InAl3Sb2As2 (Cm) by HSEsol => calculated band gap 0.57 eV
Cu2ZnGeSe2S2 (C2) by HSE => calculated band gap 1.29 eV [observed: Cu2ZnGeSe2S2 (alloy, I-4): band gap = 1.69 eV (film, external quantum efficiency edge)]
Sr2PtPd3 (R-3m) by rev-vdW-DF2 => calculated band gap 0.00 eV
CsK3Cl4 (Cmmm) by HISS+SOC => calculated band gap 6.86 eV
NaAgCdGeSe4 (I-4) by TASK => calculated band gap 2.09 eV
Hf2SnSSe5 (Cm), +1% uniaxial strain along [010] by r²SCANh => calculated band gap 0.77 eV
PdPtSn2S8 (P-1), (100)-plane biaxial strain: +3.6%, cell clamped out of plane by r²SCAN0 => calculated band gap 1.76 eV
CuScO2 (C2/m) by HSEsol => calculated band gap 3.58 eV [observed: CuScO2 (phase not stated): optical gap = 3.3 eV]
BaPb2F6 (Immm), pressure: 10 GPa by SCAN => calculated band gap 4.70 eV
MgSiPSb (I212121), cell parameters taken from MgSiPAs by GW (G₀W₀@r²SCAN) => calculated band gap 1.15 eV
B5N3P2 (Imm2) by r²SCAN => calculated band gap 0.40 eV
α-SnS, biaxial ε_∥ = +2%, (100) plane by evGW0@r²SCAN (remark: doubtful: the result may owe much to the strain of another method's geometry) => calculated band gap 1.67 eV [observed: unstrained SnS (orthorhombic, Pnma): band gap = 1.09 eV (300 K)]
Rb2Mg2SbBi (P4mm) by vdW-DF => calculated band gap 0.64 eV
LaScNi2Ga2 (C2/m) by DFT-LDA => calculated band gap 0.00 eV
Mg3Cu2In (P4/mmm), biaxial ε_∥ = +0.75%, (001) plane by DFT-LDA => calculated band gap 0.00 eV
CuAgCl2 (P-4m2) by M05-2X => calculated band gap 5.13 eV
Ba2AlVO6 (Fm-3m) by PBE0-1/3 => calculated band gap 4.11 eV
CuAgB2S2Se2 (C2), -1.6% biaxial strain in the (010) plane by HSE => calculated band gap 2.67 eV
Li2MgSnSe2Te2 (C2) by GGA-PBEsol => calculated band gap 1.21 eV
ZnInAlS4 (I-4) by HSE => calculated band gap 3.39 eV
Na3IF2 (P-3m1) by B1WC => calculated band gap 2.20 eV
InBiO4 (Cmcm) by HSE => calculated band gap 1.62 eV
AgNiP (I4/mmm) by GGA-PBEsol => calculated band gap 0.00 eV
Pb3S2Se (C2/c) by HSE => calculated band gap 0.87 eV